DFT results

As measured, HfO2 (phase not stated) has an electron affinity of 2.5 eV. A (100) slab of hafnium(IV) oxide (No. 137) (9.0 Å film) was studied in r²SCAN, where its CBM depth below vacuum equals 1.7 eV.
A (101)-cut slab of RbInTe₂ (about 8 Å thick, with Cs for the outermost Rb) was studied in HSEsol, where its CBM depth below vacuum equals 2.9 eV.
A 2D form of Bi₂Te₂S was studied in LDA, where its CBM depth below vacuum equals 4.9 eV.
Within vdW-DF-C09, the (010) surface of LaTaO4 (P2/c) (11.3 Å film) is found to have a CBM depth below vacuum of 2.9 eV.
Within PBEsol, a (110) slab of InTiF₄ (No. 215) (7.2 Å film) is found to have a CBM depth below vacuum of 2.9 eV.
Within PBE, a 2D form of GeSb₂Se₂Te₂ (No. 8) (1 layer) (remark: doubtful) is found to have a CBM depth below vacuum of 5.3 eV.
A (112̄0) slab of Li₄Cl₃Br (No. 166) (9.3 Å film) was studied in HSE06, where its CBM depth below vacuum equals 1.5 eV.
Within LDA, a (100) slab of digallium pentatelluride (No. 87) (7.9 Å film) is found to have a CBM depth below vacuum of 4.3 eV.
Within LDA, a (112̄0) slab of CdHgSeTe (No. 156) (4.5 Å film) is found to have a CBM depth below vacuum of 4.0 eV.
Within r²SCAN, a (110) slab of disilicon dinitride oxide (No. 36) (9.4 Å film) is found to have a CBM depth below vacuum of 2.7 eV.
Experimentally, the (10-10) surface of ZnO (P63mc) has an electron affinity of 4.6 eV ((10-10) face). Within PW91, the (10-10) surface of wurtzite ZnO (P63mc) (14.0 Å film) is found to have a CBM depth below vacuum of 5.0 eV.
A (110) slab of zinc blende aluminum monophosphide (7.7 Å film) was studied in r²SCAN0, where its CBM depth below vacuum equals 3.9 eV.